Computed values

When bulk LiAlSe2 (Pna21) is measured, the band gap is 3.6 eV (powder, optical band gap). When the (010) surface of LiAlSe2 (space group Pna21) (4.1 Å film) is calculated with HSEsol, the calculated Eg (direct) is 4.178 eV.
In the lab, MgS (Fm-3m) shows a bulk modulus of 78.9 GPa (powder, high-pressure equation of state). We ran r²SCAN on zinc-blende magnesium monosulfide and found that its incompressibility is 60 GPa.
We ran GGA-PBEsol on the (11-20) beta-niobium hemicarbide surface (10.8 Å slab) and found that its D(E) averaged from about 0.2 eV below to about 0.2 eV above EF is 0.707 states/eV per atom.
We ran r2SCAN+D3(BJ)-ATM on the (11-20) surface of Zn4S3Te (space group R3m) (5.9 Å film) and found that its IP is 5.9 eV.
We ran HSE03 on the (100) orthorhombic ordered Mg0.5Zn0.5S surface (space group Pmn21) (11.7 Å slab) and found that its IP is 6.8 eV.
We ran HSE on V(Te)^0 (site 4 of 4) in monoclinic Cu3Ga3Se2Te4 (space group Cc) (24-atom supercell, elemental reference states) (remark: doubtful: it includes the strain energy of another functional's geometry) and found that its formation energy is 2.4 eV.
When V(Ga)^0 in hexagonal MgPt2Ga (space group P63/mmc) (32-atom supercell, elemental reference states) is calculated with GGA-PBEsol, the formation energy is 2.8 eV.
When the (10-11) surface of RhPt4 (space group R-3m) (4.8 Å film) is calculated with r²SCAN, the D(E) averaged from about 0.2 eV below to about 0.2 eV above EF is 1.601 states/eV per atom.